| Formula | Space group | Case | Functional | Remark | Result | expt. |
|---|---|---|---|---|---|---|
| lead strontium hafnium oxide (PbSrHf₂O₆) | Fm3̄m | - | DFT-PBEsol | - | bulk modulus 182 GPa | - |
| cubic boron monoarsenide | F4̄3m | - | DFT-PBEsol | doubtful | density 5.250 g/cm³ | density 5.22 g/cm³ (zincblende, 300 K) |
| ordered CdSn₂S₁.₅Se₁.₅ | P2/m | - | PBE0 | - | calculated smallest direct gap 1.016 eV | - |
| Cr2SbTe2 | P63/mmc | - | DFT-r2SCAN | - | magnetic moment 1.11 μB/atom | - |
| MgZnO2 | R3m | - | PET-OMAD-S (machine-learned potential) | - | volume 11.9 Å³/atom | - |
| titanium niobium molybdenum silicide (TiNbMoSi₆) | P2 | ε_biax = +2.25% in the (001) plane | DFT-PBEsol | - | volume 14.3 Å³/atom | - |
| Cd₆Se₅Te | Cm | - | DFT (LDA) | - | shortest distance from Te to its first shell of neighbours 2.739 Å; longest distance from Te to its first shell of neighbours 2.765 Å | - |
| GaAlNP | R3m | - | WC | - | formation energy -0.48 eV/atom | - |
| AsCd₂Cl | - | sheet | DFT (LDA) | doubtful: the k-mesh, or the interpolation on it, may be too coarse | lowest optical phonon at the zone centre (negative if imaginary) 34.66 cm⁻¹ | - |
| aluminum lead tantalum oxide (AlPb₂TaO₆) | Pmm2 | fixed ScPb₂TaO₆ cell | mBJ | doubtful | electron effective mass 0.86 m_e | - |
| orthorhombic plumbous chloride | - | ε_biax = +3.6% in the (010) plane | PET-OMat-S (machine-learned potential) | - | volume 29.6 Å³/atom | unstrained PbCl2 (Pnma): volume 25.91 Å³/atom (diffraction) |
| cobalt nickel silicide (Co₃Ni₂Si₁₀) | C2/m | - | DFT (LDA) | - | density of states within about 0.4 eV of the Fermi level 0.207 states/eV per atom | - |
| Ge₂HfO₈Si | Pmmm | - | DFT-r2SCAN | - | density 6.745 g/cm³; mean distance to the nearest neighbour 1.870 Å; lattice constant a 2.911 Å; lattice constant b 6.365 Å; lattice constant c 6.377 Å; mean distance from the Ge site to its 6 nearest neighbours 1.911 Å | - |
| barium zirconium oxide (Ba₄ZrO₆) | R3̄c | - | SevenNet-l3i5 (machine-learned potential) | - | formation energy -2.80 eV/atom | - |
| potassium calcium vanadium oxide (KCaVO₄) | Cmcm | - | DFT-r2SCAN | - | magnetic moment 0.00 μB/atom | - |
| Ni₁₅Al₄ intermetallic | P4/mmm | - | EAM (force field) | - | volume 11.4 Å³/atom | - |
| yttrium lutetium oxide (Y₃LuO₆) | R3 | - | DFT-HSE06 | - | calculated band gap 6.01 eV | - |
| ZrO2 | Pca21 | at 7.5 GPa | HSE06@PBE | - | calculated smallest direct gap 6.055 eV | ZrO2 (monoclinic, P21/c) at ambient pressure: smallest direct gap 5.3 eV (electron energy loss spectroscopy) |
| fcc nickel | - | - | DFT-PBEsol | - | bulk modulus 226 GPa | bulk modulus 177 GPa (polycrystal, 293 K, soft) |
| GdCuPb intermetallic | P6₃/mmc | - | LDA (VWN) | doubtful | density of states within about 0.2 eV of the Fermi level 0.527 states/eV per atom; spin polarisation near the Fermi level -34.32 % | - |
| Zn2SeTe | P3m1 | - | DFT-r2SCAN | - | volume 25.6 Å³/atom | - |
| AlB₃N₂P₂ | Cm | - | DFT-PBEsol | - | hole mass (harmonic mean over directions) 0.430 m_e | - |
| ordered Sn₀.₅Ge₀.₂₅Si₀.₂₅ | P3m1 | [0001] axis strained uniaxially by +3% | GFN1-xTB (tight binding) | - | volume 27.8 Å³/atom | - |
| ruthenium iron aluminum oxide (Ru₃Fe₂AlO₉) | Cmmm | - | DFT-PBEsol | not the ground state; doubtful | magnetic moment 0.61 μB/atom | - |